Simulation summary

compound & space group & system & functional & remark & maximum zone-center phonon frequency (no LO-TO splitting) [cm^-1] & expt. \\
\hline
SrO$_2$ (strontium peroxide) & Immm & uniaxially strained by +1% along [100] & r²SCAN & without LO-TO splitting & 880 & unstrained SrO2 (I4/mmm): highest zone-centre phonon = 865 cm⁻¹ (powder, Raman) \\
TaNi5 & F-43m & -2.4% uniaxial strain along [111] & PET-MAD-S 1.6 (machine-learned potential) & without LO-TO splitting & 468 & - \\
MoSiGe & P3$_2$12 & - & rev-vdW-DF2 & without LO-TO splitting & 342 & - \\
CoPtNi$_2$ intermetallic & P4/mmm & - & GGA-PBEsol & without LO-TO splitting & 253 & - \\
Zr$_2$InAl intermetallic & P4/mmm & +1% isotropic strain within the (100) plane & r²SCAN & without LO-TO splitting & 298 & - \\
Be$_2$CuGaSe$_4$ (beryllium copper gallium selenide) & I$\bar{4}$2m & - & PBEsol+D3(BJ) & without LO-TO splitting & 531 & - \\
Ag$_2$SiTe$_3$ & Cmc2$_1$ & - & GGA-PBEsol & without LO-TO splitting & 360 & - \\
In$_2$BN$_2$As & P3m1 & - & PET-OMat-S (machine-learned potential) & without LO-TO splitting & 1108 & - \\
In$_3$Ga$_2$P$_3$As$_2$ & Imm2 & (001) in-plane biaxial strain of +2%, no out-of-plane cell relaxation & GGA-PBEsol & without LO-TO splitting & 321 & - \\
HfNiBi intermetallic & F$\bar{4}$3m & +3% isotropic strain within the (110) plane & r²SCAN & without LO-TO splitting & 189 & - \\
InB$_3$Sb$_4$ & R3m & under 10 GPa & GGA-PBEsol & without LO-TO splitting & 664 & - \\
Ga$_2$AlBN$_4$ & P$\bar{4}$2m & - & r²SCAN & without LO-TO splitting & 767 & - \\
Hf2Zr3In & P4/mmm & - & PET-OMat-S (machine-learned potential) & without LO-TO splitting & 163 & - \\
Ba$_3$SrHf$_4$O$_{12}$ (barium strontium hafnium oxide) & Amm2 & +3.6% isotropic strain within the (001) plane & GGA-PBEsol & without LO-TO splitting & 786 & - \\
TiV5Al2C4 & P3m1 & - & PET-OMAD-S (machine-learned potential) & without LO-TO splitting & 692 & - \\
Nb$_3$Cr intermetallic & P4/mmm & - & SevenNet-l3i5 (machine-learned potential) & without LO-TO splitting & 247 & - \\
GeSi$_5$C$_2$ & Amm2 & - & MACE-MPA-0 (machine-learned potential) & doubtful: it relaxed to a cell whose proportions differ from the given one's by over 8%; without LO-TO splitting & 576 & - \\
HgBe$_3$STe$_3$ & Amm2 & - & r²SCAN & without LO-TO splitting & 525 & - \\
YRu$_2$Ga$_2$C (yttrium ruthenium gallium carbide) & P4/mmm & - & GGA-PBEsol & without LO-TO splitting & 523 & - \\
RhPS & P2$_1$3 & - & GGA-PBEsol & without LO-TO splitting & 458 & - \\
Ba$_2$MgSeO$_6$ & Fm$\bar{3}$m & - & r²SCAN & without LO-TO splitting & 670 & - \\
HfNiGe2 & P4/nmm & - & HSE & without LO-TO splitting & 266 & - \\
YScAg$_2$ intermetallic & Fm$\bar{3}$m & - & HSE & without LO-TO splitting & 182 & - \\
Sr$_3$PBr$_3$ & Pm$\bar{3}$m & - & PET-OMAD-S (machine-learned potential) & without LO-TO splitting & 188 & - \\
LuZr$_3$ intermetallic & P$\bar{6}$m2 & - & HSE & without LO-TO splitting & 144 & - \\
Zn$_2$HgSe$_3$ (zinc mercury selenide) & I2$_1$2$_1$2$_1$ & - & GGA-PBEsol & without LO-TO splitting & 222 & - \\
TiCuB (titanium copper boride) & Cmcm & - & MACE-MPA-0 (machine-learned potential) & without LO-TO splitting & 722 & - \\
TiMoPtAl$_3$ intermetallic & Amm2 & - & HSE & without LO-TO splitting & 373 & - \\
TaRuAgNi & Pmmm & - & GGA-PBEsol & without LO-TO splitting & 245 & - \\
MoNi$_2$Ru intermetallic & P4/mmm & - & MACE-MPA-0 (machine-learned potential) & without LO-TO splitting & 208 & - \\
GaAl$_3$SbAs$_3$ & R3m & uniaxially strained by -1.2% along [1$\bar{1}$00] & GFN1-xTB (tight binding) & without LO-TO splitting & 355 & - \\
B11 TiAu & P4/nmm & - & GGA-PBEsol & without LO-TO splitting & 288 & - \\